Simulation summary

At the DFT-PBEsol level, C1 Li1 N1 S1 (P6₃mc) shows a calculated minimum vertical band gap of 4.414 eV. According to HSE06@PBE, beta-GaAlO₃ (+3.6% equibiaxial strain in (010)) has a calculated minimum vertical band gap of 4.618 eV. When GaAlO3 (alloy, R-3c) is measured, the band gap is 6.45 eV (film, XPS energy-loss onset). At the rVV10 level, WMoO6 (Pmc21) shows a calculated minimum vertical band gap of 2.375 eV. At the DFT-HSE06 level, As1 Na1 Se1 Te1 (P3m1) shows a calculated minimum vertical band gap of 0.909 eV.